Computed values

| formula | space group | theory | result | lab value |
|---|---|---|---|---|
| C10H22Cl4Cu2N2 | P21/c, #14 | HSE06 | theoretical least direct gap 4.53 eV; theoretical band gap with spin-orbit coupling 4.51 eV | - |
| CaGdON | P4/mmm | HSE06 | theoretical least direct gap 0.81 eV | - |
| Rb3Na3CrBr8 | C2/m | HSE06 | theoretical least direct gap 3.04 eV | - |
| KAgPuCl6 | P-31c, #163 | HSE06 | theoretical least direct gap 1.90 eV | - |
| RaEuF5 | C2/c, #15 | HSE06 | theoretical least direct gap 5.27 eV | - |
| LaInSe2 | Amm2, #38 | r2SCAN+rVV10 | theoretical least direct gap 0.60 eV | - |
| Rb4FeS4 | P42/nmc, #137 | HSE06 | theoretical least direct gap 0.81 eV | - |
| BiMn7O12 | Cm, #8 | HSE06 | theoretical least direct gap 1.05 eV | - |
| SrGeOS2 | P212121, #19 | r2SCAN | theoretical least direct gap 3.74 eV | band gap = 3.9 eV (298 K, UV-vis diffuse reflectance) |
| K2O2 | Immm, #71 | r2SCAN | theoretical least direct gap 2.81 eV | - |
| orthorhombic Ca2Ge | - | GW (G₀W₀@r2SCAN) | theoretical least direct gap 0.95 eV; quasiparticle weight at valence top 0.73; quasiparticle weight at conduction bottom 0.74; theoretical band gap with spin-orbit coupling 0.95 eV; theoretical least direct gap with spin-orbit coupling 0.95 eV | - |
| Ca3Cu2Zn2As4 | P-3m1, #164 | HSE06 | theoretical least direct gap 0.67 eV; theoretical band gap with spin-orbit coupling 0.61 eV; theoretical least direct gap with spin-orbit coupling 0.61 eV | - |
| C17H14S | P-1, #2 | HSE06 | theoretical least direct gap 4.18 eV; theoretical band gap with spin-orbit coupling 4.00 eV | - |
| K3H2I | P-3m1, #164 | HSE06 | theoretical least direct gap 4.64 eV; theoretical band gap with spin-orbit coupling 4.16 eV; theoretical least direct gap with spin-orbit coupling 4.28 eV | - |
| YMnFeO5 | Pbam, #55 | r2SCAN+U | theoretical least direct gap 2.08 eV | - |
| Ca2YNpO6 | R3, #146 | HSE06 | theoretical least direct gap 3.17 eV | - |
| BiMnSe2Br | C2/m | HSE06 | theoretical least direct gap 2.10 eV; theoretical band gap with spin-orbit coupling 1.47 eV | - |
| Ba6Fe25S27 | P-4m2, #115 | HSE06 | theoretical least direct gap 0.94 eV | - |
| Fr2AgCl5 | I4mm, #107 | r2SCAN+rVV10 | theoretical least direct gap 0.72 eV; theoretical band gap with spin-orbit coupling 0.52 eV; theoretical least direct gap with spin-orbit coupling 0.70 eV | - |
| (C6H8N4)I2 | C2/m, #12 | HSE06 | theoretical least direct gap 3.83 eV; theoretical band gap with spin-orbit coupling 3.53 eV; theoretical least direct gap with spin-orbit coupling 3.59 eV | - |
| Cs2CaH4 | I4/mmm, #139 | GW (G₀W₀@r2SCAN) | theoretical least direct gap 5.62 eV; quasiparticle weight at valence top 0.78; quasiparticle weight at conduction bottom 0.83; theoretical band gap with spin-orbit coupling 5.60 eV; theoretical least direct gap with spin-orbit coupling 5.62 eV | - |
| Cu2SnTe3 | Imm2, #44 | HSE06 | theoretical least direct gap 0.29 eV; theoretical band gap with spin-orbit coupling 0.00 eV | - |
| Bi3CmS6 | P21/m, #11 | HSE06 | theoretical least direct gap 1.99 eV | - |
| Ge3P4 | P-43m | r2SCAN | theoretical least direct gap 0.45 eV | - |